{"formula": "Mn₅Ni", "sg": "#189", "xc": "MACE-MPA-0 (machine-learned potential)", "remark": "without LO-TO splitting", "highest phonon wavenumber at q = 0 (without LO–TO splitting) [cm^-1]": 223}
{"formula": "CuZnAs", "sg": "#186", "case": "(11-20)-plane biaxial strain: +2.4%, cell clamped out of plane", "xc": "PET-MAD-S 1.6 (machine-learned potential)", "remark": "without LO-TO splitting", "highest phonon wavenumber at q = 0 (without LO–TO splitting) [cm^-1]": 218}
{"formula": "Hf₃TaCN₃", "sg": "#123", "xc": "DFT-PBEsol", "remark": "without LO-TO splitting", "highest phonon wavenumber at q = 0 (without LO–TO splitting) [cm^-1]": 665}
{"formula": "10H-ZnS", "sg": "#186", "case": "(0001) biaxial strain, ε = -2.4%", "xc": "DFT-PBEsol", "remark": "without LO-TO splitting", "highest phonon wavenumber at q = 0 (without LO–TO splitting) [cm^-1]": 352, "experimental value": "unstrained ZnS (F-43m): highest zone-centre phonon = 278 cm⁻¹ (at 16 K, by Raman scattering)"}
{"formula": "TiRuNiAl", "sg": "F-43m", "xc": "DFT-HSE06", "remark": "without LO-TO splitting", "highest phonon wavenumber at q = 0 (without LO–TO splitting) [cm^-1]": 327}
{"formula": "GaAlAsSb", "sg": "#156", "xc": "PET-OMAD-S (machine-learned potential)", "remark": "without LO-TO splitting", "highest phonon wavenumber at q = 0 (without LO–TO splitting) [cm^-1]": 319}
{"formula": "GaAlSSe₂", "sg": "#9", "case": "(001) biaxial strain, ε = -3%", "xc": "PET-MAD-S 1.6 (machine-learned potential)", "remark": "without LO-TO splitting", "highest phonon wavenumber at q = 0 (without LO–TO splitting) [cm^-1]": 492}
{"formula": "Ta₂Al", "sg": "#194", "xc": "vdW-DF3-opt2", "remark": "without LO-TO splitting", "highest phonon wavenumber at q = 0 (without LO–TO splitting) [cm^-1]": 354}
{"formula": "CaMnF₆", "sg": "#166", "xc": "DFT-PBEsol", "remark": "without LO-TO splitting", "highest phonon wavenumber at q = 0 (without LO–TO splitting) [cm^-1]": 631}
{"formula": "Ga3Al2P2Sb3", "sg": "R3m", "xc": "PET-MAD-S 1.6 (machine-learned potential)", "remark": "without LO-TO splitting", "highest phonon wavenumber at q = 0 (without LO–TO splitting) [cm^-1]": 428}
{"formula": "Fe₂Ga", "sg": "#140", "xc": "DFT-r2SCAN", "remark": "without LO-TO splitting", "highest phonon wavenumber at q = 0 (without LO–TO splitting) [cm^-1]": 356}
{"formula": "Hg2SeTe", "sg": "P3m1", "xc": "DFT-PBEsol", "remark": "without LO-TO splitting", "highest phonon wavenumber at q = 0 (without LO–TO splitting) [cm^-1]": 168}
{"formula": "Ir₂PtAl₄", "sg": "#166", "xc": "DFT-r2SCAN", "remark": "without LO-TO splitting", "highest phonon wavenumber at q = 0 (without LO–TO splitting) [cm^-1]": 372}
{"formula": "Zn₅Se₄Te", "sg": "#119", "case": "(100) biaxial strain, ε = +2%", "xc": "DFT-PBEsol", "remark": "without LO-TO splitting", "highest phonon wavenumber at q = 0 (without LO–TO splitting) [cm^-1]": 227}
{"formula": "CaIn₂SnO₆", "sg": "#146", "case": "external pressure of 3 GPa", "xc": "DFT-HSE06", "remark": "without LO-TO splitting", "highest phonon wavenumber at q = 0 (without LO–TO splitting) [cm^-1]": 644}
{"formula": "Ag₂HgSnS₃Se", "sg": "#8", "case": "+2% uniaxial strain parallel to [010]", "xc": "DFT-PBEsol", "remark": "without LO-TO splitting", "highest phonon wavenumber at q = 0 (without LO–TO splitting) [cm^-1]": 318}
{"formula": "stannite Cu₂CdSnS₄", "case": "external pressure of 1.5 GPa", "xc": "DFT-r2SCAN", "remark": "without LO-TO splitting", "highest phonon wavenumber at q = 0 (without LO–TO splitting) [cm^-1]": 355}
{"formula": "LiVTe2", "sg": "P63/mmc", "xc": "PET-OMat-S (machine-learned potential)", "remark": "without LO-TO splitting", "highest phonon wavenumber at q = 0 (without LO–TO splitting) [cm^-1]": 282}
{"formula": "InLaPt₂Al₂", "sg": "#164", "xc": "DFT-r2SCAN", "remark": "without LO-TO splitting", "highest phonon wavenumber at q = 0 (without LO–TO splitting) [cm^-1]": 306}
{"formula": "L12 CrPd3", "sg": "Pm-3m", "xc": "MACE-MPA-0 (machine-learned potential)", "remark": "not the ground state; without LO-TO splitting", "highest phonon wavenumber at q = 0 (without LO–TO splitting) [cm^-1]": 204}
{"formula": "CoGe₂Al₆", "sg": "#189", "xc": "DFT-PBEsol", "remark": "without LO-TO splitting", "highest phonon wavenumber at q = 0 (without LO–TO splitting) [cm^-1]": 345}
{"formula": "CaLa₂GeN", "sg": "#123", "case": "lattice parameters set to CaLa₂SnN values", "xc": "DFT-PBEsol", "remark": "without LO-TO splitting", "highest phonon wavenumber at q = 0 (without LO–TO splitting) [cm^-1]": 300}
{"formula": "K₂AcSbS₄", "sg": "#10", "xc": "DFT-PBEsol", "remark": "without LO-TO splitting", "highest phonon wavenumber at q = 0 (without LO–TO splitting) [cm^-1]": 258}
{"formula": "SnGe4C", "sg": "I-4m2", "xc": "PET-OMat-S (machine-learned potential)", "remark": "without LO-TO splitting", "highest phonon wavenumber at q = 0 (without LO–TO splitting) [cm^-1]": 459}
{"formula": "KRbNa2S2", "sg": "P4mm", "xc": "WC", "remark": "without LO-TO splitting", "highest phonon wavenumber at q = 0 (without LO–TO splitting) [cm^-1]": 228}
{"formula": "Nb₁₁Cu", "sg": "#71", "xc": "SevenNet-0 (machine-learned potential)", "remark": "without LO-TO splitting", "highest phonon wavenumber at q = 0 (without LO–TO splitting) [cm^-1]": 175}
{"formula": "BaSrPt₂Ge₆", "sg": "#38", "case": "-1% uniaxial strain parallel to [001]", "xc": "PET-MAD-S 1.6 (machine-learned potential)", "remark": "without LO-TO splitting", "highest phonon wavenumber at q = 0 (without LO–TO splitting) [cm^-1]": 217}
{"formula": "SeTe₂", "sg": "#1", "case": "(001)-plane biaxial strain: +1%, cell clamped out of plane", "xc": "DFT (LDA)", "remark": "without LO-TO splitting", "highest phonon wavenumber at q = 0 (without LO–TO splitting) [cm^-1]": 160}
{"formula": "Y₄AsP₂Se", "sg": "#10", "case": "(001) biaxial strain, ε = -0.75%", "xc": "PET-OMat-S (machine-learned potential)", "remark": "without LO-TO splitting", "highest phonon wavenumber at q = 0 (without LO–TO splitting) [cm^-1]": 298}
{"formula": "CdHg₃S₃Se", "sg": "#160", "xc": "DFT-r2SCAN", "remark": "without LO-TO splitting", "highest phonon wavenumber at q = 0 (without LO–TO splitting) [cm^-1]": 278}
{"formula": "CoIr₃Sb₄S₄", "sg": "#146", "xc": "DFT-r2SCAN", "remark": "without LO-TO splitting", "highest phonon wavenumber at q = 0 (without LO–TO splitting) [cm^-1]": 369}
{"formula": "KCdAs", "sg": "#129", "xc": "DFT-r2SCAN", "remark": "without LO-TO splitting", "highest phonon wavenumber at q = 0 (without LO–TO splitting) [cm^-1]": 175}